Calculated properties

formula	space group	case	method	remark	result	measured
ZnTe	F-43m	+2.4% uniaxial strain along [001]	bond-order (force field)	-	volume 27.6 Å³ per atom	unstrained ZnTe (F-43m): volume 28.08 Å³/atom (diffraction)
KBaAs	F4̄3m, #216	-	GGA-PBEsol	-	ΔHf -0.76 eV atom⁻¹	-
L12 VIr₃	-	-	BEEF-vdW	-	volume 14.2 Å³ per atom	volume 13.83 Å³/atom (diffraction)
Li3MoS3F3	R3	-	GGA-PBEsol	without LO-TO splitting	maximum zone-center phonon frequency (no LO-TO splitting) 487 cm^-1	-
HfRuFeAl	F4̄3m, #216	-	GGA-PBEsol	-	ΔHf -0.52 eV atom⁻¹	-
CuAgZn₂	Fm3̄m, #225	lattice fixed to that of PdAgZn₂	GGA-PBEsol	-	theoretical electronic band gap 0.00 eV	-
boron nitride	Fmm2, #42	+4.5% [001]/[100] shear strain	rVV10	without LO-TO splitting	maximum zone-center phonon frequency (no LO-TO splitting) 1354 cm^-1	unstrained BN (hexagonal, AA' stacking, P63/mmc): highest zone-centre phonon 1366 cm⁻¹ (Raman spectroscopy)
MgAg₂SiTe₄	I4̄2m, #121	(100) biaxial strain, ε = -1%	SG4	-	min. optical phonon freq. at Γ (imag. as negative) 20.91 cm^-1	-
Ga₂AlBSb₄	P3m1, #156	-	DFT-LDA	-	average DOS within approximately ±0.2 eV of the Fermi level 0.055 states/eV per atom; G_VRH 37.34 GPa; isotropic Young's modulus in the Voigt–Reuss–Hill (VRH) scheme 93.50 GPa; stiffness matrix element C11 112.0 GPa; stiffness matrix element C12 38.37 GPa; stiffness matrix element C13 29.04 GPa	-
hafnium(IV) nitride	R3̄m, #166	-	r²SCAN	without LO-TO splitting	maximum zone-center phonon frequency (no LO-TO splitting) 722 cm^-1	-
Zn5Se3STe	Cm	-	HSE	doubtful: it includes the strain energy of another functional's geometry	ΔH_mix relative to Zn₅Se₄Te (Imm2) and Zn₅S₄Te (Imm2) 3.245 meV per atom	-
LaPtAlSi₂	I4mm, #107	-	SCAN+rVV10	-	volume 18.6 Å³ per atom	-
PdGa₂	Fm3̄m, #225	-	GGA-PBEsol	-	compression modulus 109 GPa	-
HfMo₃C₄	Cmmm, #65	-	HSE	-	compression modulus 340 GPa	-
CaLa2PtN	P4/mmm	-	HSE	-	ΔHf -0.89 eV atom⁻¹	-
AgNiGaAl	P4mm	-	r²SCAN	-	crystal density 7.745 g cm⁻³; nearest-neighbor distance averaged over all atoms 2.563 Å; lattice constant a 2.868 Å; c-axis lattice parameter 6.861 Å; Ag-site bond length averaged over the 14 nearest neighbours 2.939 Å	-
Se₃S	P1, #1	-	rSCAN	doubtful: it includes the strain energy of another functional's geometry	mixing energy relative to S and Se in the C2221 structure 15.29 meV per atom	-
WAlN₂	P3m1, #156	-	HISS+SOC	-	theoretical electronic band gap 0.00 eV	-
Ga₂Al₂N₃As	P3m1, #156	(0001) biaxial strain, ε = +2%	optB88-vdW	-	average DOS within approximately ±0.2 eV of the Fermi level 0.087 states/eV per atom	-
BaMg₂P₂O₈	R3̄, #148	-	r2SCAN+D3(BJ)-ATM	-	volume 11.9 Å³ per atom	-
LuTlS₂	R3̄m, #166	lattice fixed to that of LaTlS₂	HSE03	-	theoretical electronic band gap 1.96 eV	-
ordered GaSe₀.₅S₀.₅	Cm, #8	-	r2SCAN+D3(BJ)	-	crystal density 4.475 g cm⁻³; nearest-neighbor distance averaged over all atoms 2.383 Å; lattice constant a 10.02 Å; unit-cell parameter b 3.694 Å; c-axis lattice parameter 5.241 Å; β (conventional cell) 106.7 °	-
Ge₄SF₆	R3, #146	at 6 GPa	DFT-LDA	-	volume 13.5 Å³ per atom	-
Ta₃Mn₃Ir₃Al₂Tl	Imm2, #44	(001) biaxial strain, ε = -1.5%	r²SCAN	-	distance from Al to its farthest first-shell neighbor 2.630 Å; strain along the (001) plane normal 1.457 %	-